At the Boltzmann equation in r2SCAN level, Y4Ga2O (P21/m, no. 11) (remark: without scattering by electrons or spins; metallic, and in good metals electrons carry most of the heat; the lattice part leaves out scattering by electrons, so may be too high) shows a max-to-min anisotropy ratio of the phonon thermal conductivity at 300 K from r²SCAN BTE calculations of 1.54, a smallest principal value of the lattice thermal conductivity tensor at 300 K from the Boltzmann transport equation with r²SCAN of 2.22 W m⁻¹ K⁻¹ and an orientation-averaged phonon thermal conductivity at 300 K from r²SCAN Boltzmann transport calculations of 2.70 W m⁻¹ K⁻¹.
At the Boltzmann equation in r2SCAN level, IrF4 (Fdd2, no. 43) (remark: without scattering by spins) shows a max-to-min anisotropy ratio of the phonon thermal conductivity at 300 K from r²SCAN BTE calculations of 2.35, a smallest principal value of the lattice thermal conductivity tensor at 300 K from the Boltzmann transport equation with r²SCAN of 2.53 W m⁻¹ K⁻¹ and a directionally averaged lattice contribution to the thermal conductivity at 300 K (DFT, r2SCAN) of 4.53 W m⁻¹ K⁻¹.
According to Boltzmann equation in r2SCAN, K2MnCr2S6 (C2/m, no. 12) (remark: without scattering by spins) has a max-to-min anisotropy ratio of the phonon thermal conductivity at 300 K from r²SCAN BTE calculations of 3.73, a smallest principal value of the lattice thermal conductivity tensor at 300 K from the Boltzmann transport equation with r²SCAN of 1.68 W m⁻¹ K⁻¹ and a directionally averaged lattice contribution to the thermal conductivity at 300 K (DFT, r2SCAN) of 4.47 W m⁻¹ K⁻¹.
At the Boltzmann equation in r2SCAN level, GdTb(PO4)2 (I-4m2, no. 119) (remark: without scattering by spins) shows a max-to-min anisotropy ratio of the phonon thermal conductivity at 300 K from r²SCAN BTE calculations of 1.31, a smallest principal value of the lattice thermal conductivity tensor at 300 K from the Boltzmann transport equation with r²SCAN of 13.17 W m⁻¹ K⁻¹, an orientation-averaged phonon thermal conductivity at 300 K from r²SCAN Boltzmann transport calculations of 14.54 W m⁻¹ K⁻¹ and a r2SCAN orientationally averaged lattice thermal conductivity κ_lat for 20 nm grains at 300 K of 4.41 W m⁻¹ K⁻¹.
At the Boltzmann equation in r2SCAN level, Zn2SnSiSb4 (I-4, no. 82) shows a max-to-min anisotropy ratio of the phonon thermal conductivity at 300 K from r²SCAN BTE calculations of 1.14, a smallest principal value of the lattice thermal conductivity tensor at 300 K from the Boltzmann transport equation with r²SCAN of 11.29 W m⁻¹ K⁻¹, a mode-averaged phonon linewidth normalized by frequency at 300 K with the r2SCAN meta-GGA of 0.7 % and an orientation-averaged phonon thermal conductivity at 300 K from r²SCAN Boltzmann transport calculations of 12.36 W m⁻¹ K⁻¹.
According to Boltzmann equation in r2SCAN, Ti8Al4C3O (P-3m1, no. 164) (remark: without scattering by electrons; metallic, and in good metals electrons carry most of the heat; the lattice part leaves out scattering by electrons, so may be too high) has a max-to-min anisotropy ratio of the phonon thermal conductivity at 300 K from r²SCAN BTE calculations of 2.80, a smallest principal value of the lattice thermal conductivity tensor at 300 K from the Boltzmann transport equation with r²SCAN of 9.78 W m⁻¹ K⁻¹, an orientation-averaged phonon thermal conductivity at 300 K from r²SCAN Boltzmann transport calculations of 21.49 W m⁻¹ K⁻¹ and a r2SCAN orientationally averaged lattice thermal conductivity κ_lat for 20 nm grains at 300 K of 7.85 W m⁻¹ K⁻¹.
According to Boltzmann equation in r2SCAN+rVV10, In4Sb3As (P-43m, no. 215) (remark: without scattering by electrons) has a max-to-min anisotropy ratio of the phonon thermal conductivity at 300 K from r²SCAN BTE calculations of 1.00, a smallest principal value of the lattice thermal conductivity tensor at 300 K from the Boltzmann transport equation with r²SCAN of 11.31 W m⁻¹ K⁻¹ and an orientation-averaged phonon thermal conductivity at 300 K from r²SCAN Boltzmann transport calculations of 11.31 W m⁻¹ K⁻¹.
According to Boltzmann equation in r2SCAN, CaAsP2 (P-1, no. 2) (remark: without scattering by electrons) has a max-to-min anisotropy ratio of the phonon thermal conductivity at 300 K from r²SCAN BTE calculations of 1.81, a smallest principal value of the lattice thermal conductivity tensor at 300 K from the Boltzmann transport equation with r²SCAN of 2.85 W m⁻¹ K⁻¹ and a directionally averaged lattice contribution to the thermal conductivity at 300 K (DFT, r2SCAN) of 4.1 W m⁻¹ K⁻¹.
At the Boltzmann equation in r2SCAN+rVV10 level, GaAlBi2 (R3m) (remark: without scattering by electrons; metallic, and in good metals electrons carry most of the heat; the lattice part leaves out scattering by electrons, so may be too high) shows a max-to-min anisotropy ratio of the phonon thermal conductivity at 300 K from r²SCAN BTE calculations of 1.08, a smallest principal value of the lattice thermal conductivity tensor at 300 K from the Boltzmann transport equation with r²SCAN of 16.39 W m⁻¹ K⁻¹ and an average lattice thermal conductivity at 300 K (r2SCAN+rVV10) of 17.3 W m⁻¹ K⁻¹.
At the Boltzmann equation in r2SCAN+rVV10 level, Cr2SiO4 (Fddd, no. 70) (remark: without scattering by spins) shows a max-to-min anisotropy ratio of the phonon thermal conductivity at 300 K from r²SCAN BTE calculations of 3.02, a smallest principal value of the lattice thermal conductivity tensor at 300 K from the Boltzmann transport equation with r²SCAN of 7.86 W m⁻¹ K⁻¹ and an orientation-averaged phonon thermal conductivity at 300 K from r²SCAN Boltzmann transport calculations of 16.69 W m⁻¹ K⁻¹.
According to Boltzmann equation in r2SCAN, BiMoO4 (Cmcm, no. 63) (remark: without scattering by electrons; metallic, and in good metals electrons carry most of the heat; the lattice part leaves out scattering by electrons, so may be too high) has a max-to-min anisotropy ratio of the phonon thermal conductivity at 300 K from r²SCAN BTE calculations of 3.24, a smallest principal value of the lattice thermal conductivity tensor at 300 K from the Boltzmann transport equation with r²SCAN of 2.15 W m⁻¹ K⁻¹ and a directionally averaged lattice contribution to the thermal conductivity at 300 K (DFT, r2SCAN) of 4.1 W m⁻¹ K⁻¹.
At the Boltzmann equation in r2SCAN level, Cu2SiTe3 (Cc, no. 9) shows a max-to-min anisotropy ratio of the phonon thermal conductivity at 300 K from r²SCAN BTE calculations of 1.06, a smallest principal value of the lattice thermal conductivity tensor at 300 K from the Boltzmann transport equation with r²SCAN of 6.14 W m⁻¹ K⁻¹, a mode-averaged phonon linewidth normalized by frequency at 300 K with the r2SCAN meta-GGA of 1.3 % and an orientation-averaged phonon thermal conductivity at 300 K from r²SCAN Boltzmann transport calculations of 6.29 W m⁻¹ K⁻¹.
At the Boltzmann equation in r2SCAN level, Gd3YO6 (R-3, no. 148) (remark: without scattering by spins) shows a max-to-min anisotropy ratio of the phonon thermal conductivity at 300 K from r²SCAN BTE calculations of 1.10, a smallest principal value of the lattice thermal conductivity tensor at 300 K from the Boltzmann transport equation with r²SCAN of 9.52 W m⁻¹ K⁻¹ and a directionally averaged lattice contribution to the thermal conductivity at 300 K (DFT, r2SCAN) of 10.13 W m⁻¹ K⁻¹.
At the Boltzmann equation in r2SCAN+rVV10 level, stannite Cu2HgGeTe4 (I-42m) (remark: without scattering by electrons) shows a max-to-min anisotropy ratio of the phonon thermal conductivity at 300 K from r²SCAN BTE calculations of 1.30, a smallest principal value of the lattice thermal conductivity tensor at 300 K from the Boltzmann transport equation with r²SCAN of 2.23 W m⁻¹ K⁻¹ and an orientation-averaged phonon thermal conductivity at 300 K from r²SCAN Boltzmann transport calculations of 2.67 W m⁻¹ K⁻¹.
At the Boltzmann equation in r2SCAN level, Tb2C2Te (C2/c, no. 15) (remark: without scattering by electrons; metallic, and in good metals electrons carry most of the heat; the lattice part leaves out scattering by electrons, so may be too high) shows a max-to-min anisotropy ratio of the phonon thermal conductivity at 300 K from r²SCAN BTE calculations of 1.56, a smallest principal value of the lattice thermal conductivity tensor at 300 K from the Boltzmann transport equation with r²SCAN of 1.87 W m⁻¹ K⁻¹, an orientation-averaged phonon thermal conductivity at 300 K from r²SCAN Boltzmann transport calculations of 2.33 W m⁻¹ K⁻¹ and a r2SCAN orientationally averaged lattice thermal conductivity κ_lat for 20 nm grains at 300 K of 1.38 W m⁻¹ K⁻¹.
According to Boltzmann equation in r2SCAN+rVV10, Hg2Sn2Sb3As (C2, no. 5) (remark: without scattering by electrons; metallic, and in good metals electrons carry most of the heat; the lattice part leaves out scattering by electrons, so may be too high) has a max-to-min anisotropy ratio of the phonon thermal conductivity at 300 K from r²SCAN BTE calculations of 1.17, a smallest principal value of the lattice thermal conductivity tensor at 300 K from the Boltzmann transport equation with r²SCAN of 0.73 W m⁻¹ K⁻¹ and an average lattice thermal conductivity at 300 K (r2SCAN+rVV10) of 0.789 W m⁻¹ K⁻¹.
At the Boltzmann equation in r2SCAN level, MgZn4Se5 (P3m1, no. 156) shows a max-to-min anisotropy ratio of the phonon thermal conductivity at 300 K from r²SCAN BTE calculations of 1.54, a smallest principal value of the lattice thermal conductivity tensor at 300 K from the Boltzmann transport equation with r²SCAN of 8.85 W m⁻¹ K⁻¹, a mean phonon Γ/ω at 300 K (r2SCAN BTE) of 0.85 % and an orientation-averaged phonon thermal conductivity at 300 K from r²SCAN Boltzmann transport calculations of 12.04 W m⁻¹ K⁻¹.
At the Boltzmann equation in r2SCAN level, Hf3RhO (Cmcm, no. 63) (remark: without scattering by electrons; metallic, and in good metals electrons carry most of the heat; the lattice part leaves out scattering by electrons, so may be too high) shows a max-to-min anisotropy ratio of the phonon thermal conductivity at 300 K from r²SCAN BTE calculations of 1.66, a smallest principal value of the lattice thermal conductivity tensor at 300 K from the Boltzmann transport equation with r²SCAN of 2.68 W m⁻¹ K⁻¹ and a directionally averaged lattice contribution to the thermal conductivity at 300 K (DFT, r2SCAN) of 3.6 W m⁻¹ K⁻¹.
At the Boltzmann equation in r2SCAN level, CaCd7O8 (P-6m2, no. 187) shows a max-to-min anisotropy ratio of the phonon thermal conductivity at 300 K from r²SCAN BTE calculations of 2.28, a smallest principal value of the lattice thermal conductivity tensor at 300 K from the Boltzmann transport equation with r²SCAN of 7.86 W m⁻¹ K⁻¹, a mean phonon Γ/ω at 300 K (r2SCAN BTE) of 3.03 % and a directionally averaged lattice contribution to the thermal conductivity at 300 K (DFT, r2SCAN) of 11.21 W m⁻¹ K⁻¹.
According to Boltzmann equation in r2SCAN, Gd3InO6 (R-3, no. 148) (remark: without scattering by spins) has a max-to-min anisotropy ratio of the phonon thermal conductivity at 300 K from r²SCAN BTE calculations of 1.15, a smallest principal value of the lattice thermal conductivity tensor at 300 K from the Boltzmann transport equation with r²SCAN of 9.68 W m⁻¹ K⁻¹ and a directionally averaged lattice contribution to the thermal conductivity at 300 K (DFT, r2SCAN) of 10.64 W m⁻¹ K⁻¹.
According to Boltzmann equation in r2SCAN, Li2MnV(PO4)2 (P21/m) (remark: without scattering by spins) has a max-to-min anisotropy ratio of the phonon thermal conductivity at 300 K from r²SCAN BTE calculations of 1.27, a smallest principal value of the lattice thermal conductivity tensor at 300 K from the Boltzmann transport equation with r²SCAN of 2.47 W m⁻¹ K⁻¹ and a directionally averaged lattice contribution to the thermal conductivity at 300 K (DFT, r2SCAN) of 2.79 W m⁻¹ K⁻¹.
At the Boltzmann equation in r2SCAN level, Mg14CdZnO16 (P4/mmm, no. 123) shows a max-to-min anisotropy ratio of the phonon thermal conductivity at 300 K from r²SCAN BTE calculations of 1.03, a smallest principal value of the lattice thermal conductivity tensor at 300 K from the Boltzmann transport equation with r²SCAN of 15.61 W m⁻¹ K⁻¹, a mean phonon Γ/ω at 300 K (r2SCAN BTE) of 1.27 % and a directionally averaged lattice contribution to the thermal conductivity at 300 K (DFT, r2SCAN) of 15.8 W m⁻¹ K⁻¹.
At the Boltzmann equation in r2SCAN level, TiSn4O10 (P-1) shows a max-to-min anisotropy ratio of the phonon thermal conductivity at 300 K from r²SCAN BTE calculations of 1.33, a smallest principal value of the lattice thermal conductivity tensor at 300 K from the Boltzmann transport equation with r²SCAN of 16.56 W m⁻¹ K⁻¹, a mean phonon Γ/ω at 300 K (r2SCAN BTE) of 1.23 % and a directionally averaged lattice contribution to the thermal conductivity at 300 K (DFT, r2SCAN) of 19.3 W m⁻¹ K⁻¹.
At the Boltzmann equation in r2SCAN+rVV10 level, LiVCl4 (C2/m, no. 12) (remark: without scattering by spins) shows a max-to-min anisotropy ratio of the phonon thermal conductivity at 300 K from r²SCAN BTE calculations of 6.60, a smallest principal value of the lattice thermal conductivity tensor at 300 K from the Boltzmann transport equation with r²SCAN of 0.91 W m⁻¹ K⁻¹ and an average lattice thermal conductivity at 300 K (r2SCAN+rVV10) of 3.05 W m⁻¹ K⁻¹.
At the Boltzmann equation in r2SCAN level, LiSnP (R-3m, no. 166) (remark: without scattering by electrons; metallic, and in good metals electrons carry most of the heat; the lattice part leaves out scattering by electrons, so may be too high) shows a max-to-min anisotropy ratio of the phonon thermal conductivity at 300 K from r²SCAN BTE calculations of 1.45, a lattice thermal conductivity along the least conductive direction at 300 K (dispersion-corrected r2SCAN) of 2.59 W m⁻¹ K⁻¹ and an orientation-averaged phonon thermal conductivity at 300 K from r²SCAN Boltzmann transport calculations of 3.36 W m⁻¹ K⁻¹.
At the Boltzmann equation in r2SCAN level, Cu2SiSe3 (Cc) shows a max-to-min anisotropy ratio of the phonon thermal conductivity at 300 K from r²SCAN BTE calculations of 1.17, a smallest principal value of the lattice thermal conductivity tensor at 300 K from the Boltzmann transport equation with r²SCAN of 3.32 W m⁻¹ K⁻¹, a mean phonon Γ/ω at 300 K (r2SCAN BTE) of 3.70 % and an orientation-averaged phonon thermal conductivity at 300 K from r²SCAN Boltzmann transport calculations of 3.60 W m⁻¹ K⁻¹.
At the Boltzmann equation in r2SCAN+rVV10 level, MgBeTe2 (I-42d, no. 122) shows a max-to-min anisotropy ratio of the phonon thermal conductivity at 300 K from r²SCAN BTE calculations of 1.13, a smallest principal value of the lattice thermal conductivity tensor at 300 K from the Boltzmann transport equation with r²SCAN of 14.19 W m⁻¹ K⁻¹, a mean phonon Γ/ω (r2SCAN+vdW, 300 K) of 0.5 % and an orientation-averaged phonon thermal conductivity at 300 K from r²SCAN Boltzmann transport calculations of 15.38 W m⁻¹ K⁻¹.
At the Boltzmann equation in r2SCAN level, AgTe2 (Pa-3, no. 205) (remark: without scattering by electrons; metallic, and in good metals electrons carry most of the heat; the lattice part leaves out scattering by electrons, so may be too high) shows a max-to-min anisotropy ratio of the phonon thermal conductivity at 300 K from r²SCAN BTE calculations of 1.00, a smallest principal value of the lattice thermal conductivity tensor at 300 K from the Boltzmann transport equation with r²SCAN of 0.72 W m⁻¹ K⁻¹ and a directionally averaged lattice contribution to the thermal conductivity at 300 K (DFT, r2SCAN) of 0.70 W m⁻¹ K⁻¹.
At the Boltzmann equation in r2SCAN level, AlSb (F-43m) shows a max-to-min anisotropy ratio of the phonon thermal conductivity at 300 K from r²SCAN BTE calculations of 1.00, a smallest principal value of the lattice thermal conductivity tensor at 300 K from the Boltzmann transport equation with r²SCAN of 61.50 W m⁻¹ K⁻¹, a mode-averaged phonon linewidth normalized by frequency at 300 K with the r2SCAN meta-GGA of 0.2 % and an orientation-averaged phonon thermal conductivity at 300 K from r²SCAN Boltzmann transport calculations of 61.50 W m⁻¹ K⁻¹. In experiments on it, the thermal conductivity is 56 W/(m K) (300 K).
According to Boltzmann equation in r2SCAN, Gd2MoO6 (C2/c) (remark: without scattering by spins) has a max-to-min anisotropy ratio of the phonon thermal conductivity at 300 K from r²SCAN BTE calculations of 1.39, a smallest principal value of the lattice thermal conductivity tensor at 300 K from the Boltzmann transport equation with r²SCAN of 2.30 W m⁻¹ K⁻¹ and a directionally averaged lattice contribution to the thermal conductivity at 300 K (DFT, r2SCAN) of 2.64 W m⁻¹ K⁻¹.
According to Boltzmann equation in r2SCAN+rVV10, Cu2HgGeTe2Se2 (C2, no. 5) (remark: without scattering by electrons) has a max-to-min anisotropy ratio of the phonon thermal conductivity at 300 K from r²SCAN BTE calculations of 1.28, a smallest principal value of the lattice thermal conductivity tensor at 300 K from the Boltzmann transport equation with r²SCAN of 1.48 W m⁻¹ K⁻¹ and an average lattice thermal conductivity at 300 K (r2SCAN+rVV10) of 1.73 W m⁻¹ K⁻¹.
At the Boltzmann equation in r2SCAN level, Cu2GaAlS4 (I-4, no. 82) shows a max-to-min anisotropy ratio of the phonon thermal conductivity at 300 K from r²SCAN BTE calculations of 1.05, a smallest principal value of the lattice thermal conductivity tensor at 300 K from the Boltzmann transport equation with r²SCAN of 7.97 W m⁻¹ K⁻¹, a mode-averaged phonon linewidth normalized by frequency at 300 K with the r2SCAN meta-GGA of 2.7 % and an orientation-averaged phonon thermal conductivity at 300 K from r²SCAN Boltzmann transport calculations of 8.22 W m⁻¹ K⁻¹.